{"formula": "rock-salt strontium telluride", "sg": "Fm-3m", "xc": "PBE+D3", "cell length a [Å]": 6.617, "measured": "a = 6.66 Å (cF8)"}
{"formula": "NbI5 (niobium pentaiodide)", "sg": "P-1", "xc": "BEEF-vdW", "V/N [Å³ per atom]": 46.6, "measured": "volume 37.95 Å³/atom (diffraction)"}
{"formula": "Rh2O3", "sg": "R-3c", "case": "on the r2SCAN structure", "xc": "r²SCAN0", "theoretical minimum direct band gap [eV]": 3.82, "measured": "Rh2O3 (III, Pbca): band gap 1.2 eV"}
{"formula": "rock-salt thorium mononitride", "xc": "rVV10", "cell length a [Å]": 5.226, "measured": "a = 5.167 Å (X-ray diffraction)"}
{"formula": "Cu3CdTi4O12", "sg": "Im-3", "case": "on the r2SCAN+D4 structure", "xc": "HSE06 hybrid DFT", "remark": "on the structure from r²SCAN+D4, of the electrons alone, at long wavelengths", "index of refraction (n)": 2.45, "optical birefringence": 0.000}
{"formula": "Ti3O5(OH)2 (hydrogen trititanate)", "sg": "C2/m", "xc": "revPBE+D3", "theoretical bandgap energy [eV]": 3.15, "measured": "Ti3O5(OH)2 (layered trititanate, C2/m): band gap 3.65 eV (nanostructure, UV-vis diffuse reflectance)"}
{"formula": "rock-salt MgS", "sg": "Fm-3m", "xc": "PBE0", "theoretical bandgap energy [eV]": 4.54}
{"formula": "Nd2Zr2O7", "sg": "Fd-3m", "xc": "r²SCAN+rVV10", "V/N [Å³ per atom]": 13.8, "measured": "volume 13.86 Å³/atom (diffraction)"}